At the GGA-PBEsol level, AgCsF6Fr2 [Fm-3m, cubic] (remark: without LO-TO splitting) shows a highest zone-center phonon of 421 cm-1.
According to r2SCAN meta-GGA, Bi2HfO6Sr [R3, rhombohedral] (pressure: 4 GPa) has a static dielectric constant of 36.2.
At the PET-OMAD-S (machine-learned potential) level, Zn3S2Te [R3m] shows a lowest optical phonon at the zone centre (negative if imaginary) of 42.73 cm⁻¹, a mean lattice thermal conductivity at 300 K of 10.53 W/(m K), a lattice thermal conductivity across the c axis at 300 K of 11.72 W/(m K), a lattice thermal conductivity along the c axis at 300 K of 8.136 W/(m K) and a mean lattice thermal conductivity at 300 K with a single isotope of each element of 10.95 W/(m K).
At the SevenNet-0 (machine-learned potential) level, Al2MoZn [I-4m2, tetragonal] shows a bulk modulus of 150 GPa.
At the HSE06 hybrid DFT level, As4GeMg2Si [I-4, tetragonal] (remark: doubtful) shows an electron effective mass of 0.56 m_e.
According to GGA-PBEsol, rhombohedral potassium niobate [R3m, rhombohedral] (uniaxial ε_[1-100] = +1.5%, ε_⊥ = 0) has an energy relative to the unstrained cell of 2.031 meV/atom and a uniaxial stress, positive in tension of 3.287 GPa.
According to optB88-vdW, Hf2TiSSe5 [Cm] (at 6 GPa) has a density of states within about 0.2 eV of the Fermi level of 0.161 states/eV per atom.
According to DFT-LDA, Br3In2Na [Immm, orthorhombic] has a hole mass (harmonic mean over directions) of 0.560 m_e.
According to MACE-MPA-0 (machine-learned potential), ordered Ge0.3Si0.7 [R3m, rhombohedral] has a bulk modulus of 82 GPa.
According to GGA-PBEsol, Rb2InScS4 [P2/m] has an elastic Debye temperature of 298.1 K.
According to r2SCAN meta-GGA, Ra4AsP3H4 [R3m] has a density of 5.387 g/cm³, a mean distance to the nearest neighbour of 1.965 Å, a lattice constant a of 10.23 Å, a lattice constant c of 10.99 Å, a mean distance from As to its nearest neighbour of 1.539 Å and a mean distance from P to its nearest neighbour of 1.441 Å.
According to PET-MAD-S 1.6 (machine-learned potential), Pb3Se2Te [Imm2, orthorhombic] (at the lattice parameters of Hg3Se2Te) (remark: without LO-TO splitting) has a highest zone-center phonon of 165 cm-1.
According to HSE06 hybrid DFT, Bi3Ge2Mg2P [C2, monoclinic] ([001], [010] shear strain component = +4.5%) has a theoretical smallest direct gap of 0.241 eV.
At the r2SCAN meta-GGA level, GeH6Rb2Si [Pm, monoclinic] shows a static dielectric constant of 6.2.
According to DFT-LDA, F6HgRh [R-3, rhombohedral] has a magnetic moment of 0.12 μB/atom.
According to MS1, AlCoTi [I4mm, tetragonal] has a theoretical band gap of 0.00 eV.
At the HISS level, beta′-MoO3 [P21/c] (remark: doubtful) shows a volume of 13.8 Å³/atom. In experiments on it, the volume is 13.34 Å³/atom (diffraction).
At the HSE06 hybrid DFT level, ScZnAlO4 [R3m] (-2.4% uniaxial strain along [0001]) shows a theoretical band gap of 5.19 eV.
According to r2SCAN meta-GGA, CdF6In2Mn [Fm-3m, cubic] (at the lattice parameters of In2MnZnF6) has a lowest optical phonon at the zone centre (negative if imaginary) of -97.20 cm⁻¹.
At the GGA-PBEsol level, Ir3Rh3TaV2Zn3 [Imm2, orthorhombic] shows a volume of 13.7 Å³/atom.
At the PET-MAD-S 1.6 (machine-learned potential) level, Br6NaRb2Rh [P-3m1, trigonal] shows a bulk modulus of 11 GPa.
At the GGA-PBEsol level, Ga3LaNi [I4mm, tetragonal] shows a resistivity from phonons at 300 K (in the basal plane) of 21.52 μΩ cm, a resistivity from phonons at 300 K (along c) of 27.14 μΩ cm, an electron-phonon coupling constant λ of 0.442 and an electrons' mean free path at 300 K of 6.360 nm.
According to HISS, Cr3N [P-6m2, hexagonal] has a density of states within about 0.2 eV of the Fermi level of 0.255 states/eV per atom, a spin polarisation near the Fermi level of 87.98 % and a largest spin moment on one atom of 4.196 μB.
According to LDA+SOC, AuTa3 [P4/mmm, tetragonal] has a density of states within about 0.2 eV of the Fermi level of 0.926 states/eV per atom and a mean Fermi velocity of 3.511 10⁵ m/s.